Compound; Space group; System; Method; Remark; Theoretical band gap [eV]; measured
LaZnPO; P4/nmm; -; N12-SX; -; 1.46; band gap = 1.5 eV (approximate)
MnFe5Ni4; Pmmm; -; DFT (PBEsol); doubtful; 0.00; -
NbVO4; P2/c; -; HSE06 hybrid DFT; -; 2.43; -
Pd2Pt3; I4/mmm; (110) face, thickness t = 3.9 Å; DFT (PBEsol); -; 0.00; -
PtRhScMg; F-43m; (110) face, thickness t = 6.7 Å; HSE06 hybrid DFT; -; 0.00; -
Pt2MnZr; I4/mmm; (100) face, thickness t = 6.0 Å; PBEsol+DMFT; -; 0.00; -
TiInAgS3; -; (010)-oriented film, around 8 Å in thickness, indices relative to the ordered structure's axes, outermost In exchanged for Li; HSE06 hybrid DFT; -; 0.78; -
Zn12SbAs7O24; P1; -; r2SCAN meta-GGA; -; 4.01; -
ScZr2Ni2; P4/mbm; (100) surface, 14.5 Å film; MS0; -; 0.00; -
Al2Cu2PtRu3; Fmmm; -; r2SCAN meta-GGA; -; 0.00; -
In6Ti5; Immm; (001) face, thickness t = 13.2 Å; HSE06 hybrid DFT; -; 0.00; -
Sb2SeTe2; P-1; 2D sheet, thickness of 2 layers; HISS+SOC; -; 0.54; bulk Sb2SeTe2 (R-3m): band gap = 0.34 eV (296 K, optical transmission)
WYN3; Ama2; -; HSE06 hybrid DFT; -; 2.51; -
ZrS2; R-3m; sheet, 2 layers; rVV10; -; 1.05; bulk ZrS2 (1T, P-3m1): band gap = 1.68 eV
BaEuTi2O5; I4mm; -; HSE06 hybrid DFT; -; 0.00; -
Co2Mg2Si; P4/mbm; -; r2SCAN meta-GGA; -; 0.00; -
barium orthogermanate; I4/mmm; (001) face, thickness t = 12.9 Å; DFT-LDA; -; 2.18; -
Ag2SiSe3; Cmc21; (100) surface, 6.0 Å film; DFT (PBEsol); -; 1.46; -
In3P2As; P6_3mc; -; DFT (PBEsol); -; 0.20; -
W3Nb2Ta; P4/mmm; (110) face, thickness t = 4.5 Å; DFT-LDA; -; 0.00; -
CsClF2; C2/m; (010) face, thickness t = 12.1 Å; PBEsol+D3; -; 3.23; -
ZnAgNiLa2; P2_1/m; (010) face, thickness t = 9.0 Å; HSE06 hybrid DFT; -; 0.00; -
rhombohedral barium bismuthate; R-3; (10-10) face, thickness t = 7.1 Å; AM05; -; 0.97; -
SnPb3Se4; -; (110)-oriented film, ~12 Å slab cut parallel to {100} of the cubic parent structure, with Cd occupying the outermost Sn sites; HISS; -; 1.15; -